monoclinic IrN<sub>2</sub> (P2<sub>1</sub>/c), (100) biaxial strain, ε = -2.25% by PET-MAD-S 1.6 (machine-learned potential) -> volume per atom 9 Å³ per atom
Co4Ag3Al (Cm) by LDA (VWN) -> density of electronic states g(E) within roughly 0.2 eV on either side of the Fermi level 1.009 states/eV per atom, spin polarisation near the Fermi level -61.48 %, maximum site-projected spin moment 1.573 Bohr magnetons
orthorhombic ordered ZrI<sub>2.5</sub>Br<sub>0.5</sub> (Amm2) by rVV10 -> volume per atom 37 Å³ per atom
γ-CuTi (P4/nmm) by DFT (r2SCAN) -> a 3.101 Å, c lattice constant 5.865 Å, mass per unit volume 6.560 g/cm³, mean nearest-neighbour (NN) spacing 2.581 Å, shortest Cu–neighbor distance in the first coordination shell 2.539 Å, longest Cu bond length in the first coordination shell 2.717 Å [lab value: a = 3.11 Å (CuTi type (B11), Ti-rich side); CuTi (amorphous): density = 6.25 g/cm³]
tetragonal Mg<sub>5</sub>Y (P4/mmm) by DFT-PBEsol -> density of electronic states g(E) within roughly 0.2 eV on either side of the Fermi level 0.566 states/eV per atom
SnB2MoO6 (R-3) by DFT (r2SCAN) -> total magnetic moment per atom 0.2 μB per atom
rhombohedral BiNaO<sub>6</sub>RuSb (R3), (0001) biaxial strain, ε = +1.2% by CHGNet 0.3.0 (machine-learned potential) -> total energy per atom referenced to zero strain 1.647 meV/atom, mean biaxial stress (tension positive) 1.761 GPa
triclinic C<sub>18</sub>H<sub>10</sub>Cl<sub>2</sub>O<sub>2</sub>S<sub>2</sub> (P-1), uniaxial ε_[100] = -3.6%, ε<sub>⊥</sub> = 0 by HSE06+D3(BJ) -> theoretical energy band gap 2.0 eV [lab value: unstrained C18H10Cl2O2S2 (P-1): optical gap = 2.08 eV (295 K, optical spectroscopy)]
orthorhombic Al<sub>2</sub>PtRu (Cmcm) by mBEEF -> density of electronic states g(E) within roughly 0.4 eV on either side of the Fermi level 0.304 states/eV per atom
Fe2TeS6 (P42/mnm), at 5 GPa by DFT-PBEsol -> total magnetic moment per atom 0.3 μB per atom
ScPd2Cd (Fm-3m) by SevenNet-l3i5 (machine-learned potential) -> heat of formation -0.7 eV per atom
trigonal CoFeSe (P-3m1) by rev-vdW-DF2 -> heat of formation 0.0 eV per atom
tetragonal Bi<sub>4</sub>SbY<sub>5</sub> (I4/m) by hybrid DFT (HSE06) -> theoretical energy band gap 0.0 eV
orthorhombic ordered Sn<sub>0.4</sub>Ge<sub>0.3</sub>Si<sub>0.3</sub> (Imm2), (001) biaxial strain, ε = -1.5% by DFT-PBEsol -> density of electronic states g(E) within roughly 0.2 eV on either side of the Fermi level 0.079 states/eV per atom, total energy per atom referenced to zero strain 3.997 meV/atom, mean biaxial stress (tension positive) -1.576 GPa
rhombohedral La<sub>2</sub>O<sub>12</sub>Pb<sub>2</sub>W<sub>2</sub>Zn (R-3) by HSE12s -> theoretical smallest valence-to-conduction band gap at the same k-point 4.048 eV
trigonal AlGa<sub>2</sub>In<sub>3</sub>P<sub>3</sub>Sb<sub>3</sub> (P31c) by hybrid DFT (HSE06) -> theoretical energy band gap 0.7 eV
rhombohedral AgAu<sub>2</sub>In<sub>2</sub>Sn (R3m), (0001) biaxial strain, ε = -2.4% by DFT-PBEsol -> density of electronic states g(E) within roughly 0.2 eV on either side of the Fermi level 0.329 states/eV per atom, mean biaxial stress (tension positive) -1.923 GPa
triclinic C<sub>6</sub>H<sub>5</sub>IN<sub>2</sub> (P-1) by PET-MAD-S 1.6+D3(BJ) (machine-learned potential) -> bulk modulus B<sub>0</sub> 12 GPa
NiPbCl6 (R-3) by DFT (r2SCAN) -> bulk modulus B<sub>0</sub> 29 GPa
rhombohedral Al<sub>4</sub>As<sub>4</sub>BSb (R3m) by DFT (r2SCAN) -> mass per unit volume 4.013 g/cm³, mean nearest-neighbour (NN) spacing 2.403 Å, a 3.972 Å, c lattice constant 49.07 Å, average Al-site bond length (4 nearest neighbors) 2.466 Å
monoclinic B<sub>2</sub>H<sub>12</sub>N<sub>2</sub>Si<sub>2</sub> (P2<sub>1</sub>/c) by hybrid DFT (HSE06) -> effective mass of electrons 0.89 m₀
Ag2Al3 (I4/mmm), on the lattice of Cu2Al3 by DFT (r2SCAN) -> mean nearest-neighbour (NN) spacing 2.656 Å, average Ag-site bond length (12 nearest neighbors) 2.689 Å
monoclinic C<sub>6</sub>H<sub>3</sub>F<sub>3</sub> (C2/c) by r²SCAN+D3(BJ) -> a 8.130 Å, lattice parameter b 10.76 Å, c lattice constant 7.127 Å, mass per unit volume 1.702 g/cm³, mean nearest-neighbour (NN) spacing 1.210 Å, angle β between the conventional lattice vectors a and c 124.2 deg [lab value: a = 7.424, b = 11.59, c = 7.047 Å (single crystal, 233 K, single-crystal X-ray diffraction, on the paper's own axes)]
wurtzite-stannite Cu<sub>2</sub>HgSe<sub>4</sub>Si by DFT-PBEsol -> reflectivity at 589 nm 35.31 %, refractive index at 589 nm 3.678, extinction coefficient at 589 nm 0.927, refractive index at 193 nm 1.927, extinction coefficient at 193 nm 1.964, E<sub>onset</sub> (α = 10 μm⁻¹) 1.550 eV